DFT results

r2SCAN predicts that Y3Al5S12 (space group Ia-3d) (calculated at 600 K) has a lattice thermal conductivity of 1.9 W/(m K), an isotopically pure lattice thermal conductivity of 2.0 W/(m K), a lattice thermal conductivity in 100 nm grains of 1.5 W/(m K), a lattice thermal diffusivity of 0.95 mm²/s, an isochoric heat capacity of 1.95 MJ/(m³ K) and a heat capacity weighted anharmonic linewidth percent of frequency of 3.5. r2SCAN+rVV10 gives AuInSe2 (space group P42/m) (calculated at 300 K) a lattice thermal conductivity of 1.1 W/(m K), an isotopically pure lattice thermal conductivity of 1.1 W/(m K), a lattice thermal conductivity in 100 nm grains of 0.91 W/(m K), a lattice thermal diffusivity of 0.83 mm²/s, an isochoric heat capacity of 1.32 MJ/(m³ K) and a heat capacity weighted anharmonic linewidth percent of frequency of 3.7. r2SCAN gives Y6PtO12 (space group R-3) (at 300 K) a lattice thermal conductivity (a) of 3.9 W/(m K), a lattice thermal conductivity (b) of 3.9 W/(m K) and a lattice thermal conductivity (c) of 4.6 W/(m K). r2SCAN gives LaAl(PO4)2 (space group P-3) (calculated at 300 K) a lattice thermal conductivity of 3.2 W/(m K), an isotopically pure lattice thermal conductivity of 3.2 W/(m K), a lattice thermal conductivity in 100 nm grains of 2.8 W/(m K), a lattice thermal diffusivity of 1.4 mm²/s, an isochoric heat capacity of 2.29 MJ/(m³ K) and a heat capacity weighted anharmonic linewidth percent of frequency of 3.5. Experiment gives NbO2 (I41/a) a thermal conductivity of 3 W/(m K) (film, 68 nm, in the basal plane, 295 K, time-domain thermoreflectance) and a thermal conductivity of 2.9 W/(m K) (film, 52 nm, along c, 295 K, time-domain thermoreflectance). r2SCAN gives niobium dioxide (space group P-1) (calculated at 300 K) (remark: metallic, and in good metals electrons carry most of the heat; the lattice part leaves out scattering by electrons, so may be too high) a lattice thermal conductivity (a) of 7.3 W/(m K), a lattice thermal conductivity (b) of 8.0 W/(m K) and a lattice thermal conductivity (c) of 8.4 W/(m K). r2SCAN gives La3FeGaS7 (space group P63) (calculated at 300 K) a lattice thermal conductivity of 0.90 W/(m K), an isotopically pure lattice thermal conductivity of 0.91 W/(m K), a lattice thermal conductivity in 100 nm grains of 0.74 W/(m K), a lattice thermal diffusivity of 0.54 mm²/s, an isochoric heat capacity of 1.68 MJ/(m³ K) and a heat capacity weighted anharmonic linewidth percent of frequency of 5.7. r2SCAN+rVV10 gives GeTe (space group Pnma) (at 600 K) a lattice thermal conductivity (a) of 0.45 W/(m K), a lattice thermal conductivity (b) of 2.6 W/(m K) and a lattice thermal conductivity (c) of 1.1 W/(m K). r2SCAN predicts that YAgTe2O8 (space group I-4) (calculated at 300 K) has a lattice thermal conductivity of 2.2 W/(m K), an isotopically pure lattice thermal conductivity of 2.2 W/(m K), a lattice thermal conductivity in 100 nm grains of 1.8 W/(m K), a lattice thermal diffusivity of 0.88 mm²/s, an isochoric heat capacity of 2.46 MJ/(m³ K) and a heat capacity weighted anharmonic linewidth percent of frequency of 2.9. r2SCAN gives ZnGeTeO6 (space group P312) (calculated at 600 K) a lattice thermal conductivity (a) of 4.1 W/(m K), a lattice thermal conductivity (b) of 4.1 W/(m K) and a lattice thermal conductivity (c) of 2.8 W/(m K). Experimentally, SiC (hexagonal (listed as wurtzite), P63mc) has a thermal conductivity of 4.9 W/(cm K). r2SCAN predicts that 15R-silicon carbide (space group R3m) (calculated at 300 K) has a lattice thermal conductivity of 380 W/(m K), an isotopically pure lattice thermal conductivity of 430 W/(m K), a lattice thermal conductivity in 100 nm grains of 89 W/(m K), a lattice thermal diffusivity of 180 mm²/s, an isochoric heat capacity of 2.15 MJ/(m³ K) and a heat capacity weighted anharmonic linewidth percent of frequency of 0.13. r2SCAN gives ZnMnInS4 (space group Imma) (at 600 K) (remark: metallic, and in good metals electrons carry most of the heat; the lattice part leaves out scattering by electrons, so may be too high) a lattice thermal conductivity of 2.4 W/(m K), an isotopically pure lattice thermal conductivity of 2.4 W/(m K), a lattice thermal conductivity in 100 nm grains of 1.7 W/(m K), a lattice thermal diffusivity of 1.2 mm²/s, an isochoric heat capacity of 2.02 MJ/(m³ K) and a heat capacity weighted anharmonic linewidth percent of frequency of 6.2. r2SCAN predicts that LaMg2NbN4 (space group Pmn21) (calculated at 600 K) has a lattice thermal conductivity (a) of 5.7 W/(m K), a lattice thermal conductivity (b) of 2.7 W/(m K) and a lattice thermal conductivity (c) of 4.1 W/(m K). r2SCAN predicts that CaPdF4 (space group I4/mcm) (calculated at 300 K) has a lattice thermal conductivity (a) of 5.6 W/(m K), a lattice thermal conductivity (b) of 5.6 W/(m K) and a lattice thermal conductivity (c) of 7.2 W/(m K). r2SCAN predicts that CaAsP2 (space group P-1) (calculated at 300 K) has a lattice thermal conductivity (a) of 5.0 W/(m K), a lattice thermal conductivity (b) of 3.1 W/(m K) and a lattice thermal conductivity (c) of 4.6 W/(m K). r2SCAN+U predicts that cobalt pyroborate (space group P-1) (calculated at 300 K) has a lattice thermal conductivity of 5.8 W/(m K), an isotopically pure lattice thermal conductivity of 5.9 W/(m K), a lattice thermal conductivity in 100 nm grains of 4.0 W/(m K), a lattice thermal diffusivity of 2.1 mm²/s, an isochoric heat capacity of 2.71 MJ/(m³ K) and a heat capacity weighted anharmonic linewidth percent of frequency of 2.4. r2SCAN+rVV10 gives niobium triselenide (space group P21/m) (calculated at 600 K) (remark: metallic, and in good metals electrons carry most of the heat; by PBEsol, their part is 2.9 W/(m K) at 300 K; the lattice part leaves out scattering by electrons, so may be too high) a lattice thermal conductivity (a) of 0.62 W/(m K), a lattice thermal conductivity (b) of 4.3 W/(m K) and a lattice thermal conductivity (c) of 1.1 W/(m K).